Crystal, Space group, Case, Method, Remark, Electron affinity [eV], experiment
PdRb2Se2, No. 71, "(100) face, thickness t = 7.6 Å", DFT-PBEsol, -, 2.55, -
Li2Ba2SbBi, P-6m2, "(11-20) surface, 4.9 Å film", r²SCAN+D4, -, 1.91, -
Ba2CdAsBi, No. 36, "(110) face, thickness t = 13.7 Å", HISS, -, 1.92, -
CrCs2F6, -, "(110) slab, ~13 Å thick, outermost F replaced by H", DFT-r2SCAN, doubtful: the smearing may have much effect on the result, 5.59, -
platinum diselenide (PtSe2), No. 166, "2D sheet, 5-layer-thick film", v2-sregTM, -, 4.75, -
Li2TeI6, No. 148, "2D sheet, 2-layer-thick film", DFT (LDA), -, 4.49, -
PdKCsH4, No. 119, "(100) face, thickness t = 12.1 Å", DFT-PBEsol, -, 1.88, -
GaCd2AgO4, No. 121, "(100) face, thickness t = 7.7 Å", DFT (LDA), -, 6.49, -
Zn2HgS3, No. 156, "(11-20) face, thickness t = 7.8 Å", DFT-HSE06, -, 3.92, -
CdNa2GeO4, No. 82, "(100) face, thickness t = 10.3 Å", DFT-HSE06, -, 3.86, -
SrZnAsF, P4/nmm, "(100) surface, 4.1 Å film", vdW-DF-C09, -, 2.89, -
AsP, C2/m, "sheet, 2 layers", vdW-DF, -, 4.06, -
Y2GeCl2, No. 166, "2D sheet, 1 ML", HSE12s, -, 3.97, -
Pb2SnS3, Immm, "(001) surface, 12.4 Å film", DFT-PBEsol, -, 3.39, -
AlIn2PSb2, No. 119, "(100) face, thickness t = 4.4 Å", DFT-r2SCAN, -, 3.89, -
CsICl6, No. 166, "(11-20) face, thickness t = 20.0 Å", mBEEF, -, 5.12, -
CdHg3ZnSe5, Imm2, "(100) surface, 8.5 Å film", DFT (LDA), -, 4.74, -
Ga3N2P, P3m1, "(11-20) surface, 6.8 Å film", DFT-PBEsol, -, 4.30, -
NaAsS2, No. 15, "(001) face, thickness t = 8.2 Å", HSE12, -, 3.47, -
anatase-type zirconia, -, "(110) face, thickness t = 4.2 Å", DFT-PBEsol, -, 2.56, ZrO2 (phase not stated): electron affinity 2.5 eV
PdTeI2, No. 11, "2D sheet, 1 ML", optB88-vdW, -, 5.45, -
mercury selenide (HgSe), No. 59, "(100) face, thickness t = 10.8 Å", DFT-PBEsol, -, 4.93, -
ordered PtS0.5Se1.5, -, 2D sheet, DFT-PBEsol, doubtful, 4.56, -
tin selenide (SnSe), No. 11, "2D sheet, 4-layer-thick film", HISS, "doubtful: the cells may differ in a second way, such as a distortion that only some of them made, so their differences needn't come from the stated change", 3.47, "SnSe (orthorhombic (GeS-type, Pnma)): electron affinity 4.03 eV ((100) face, photoemission plus optical absorption)"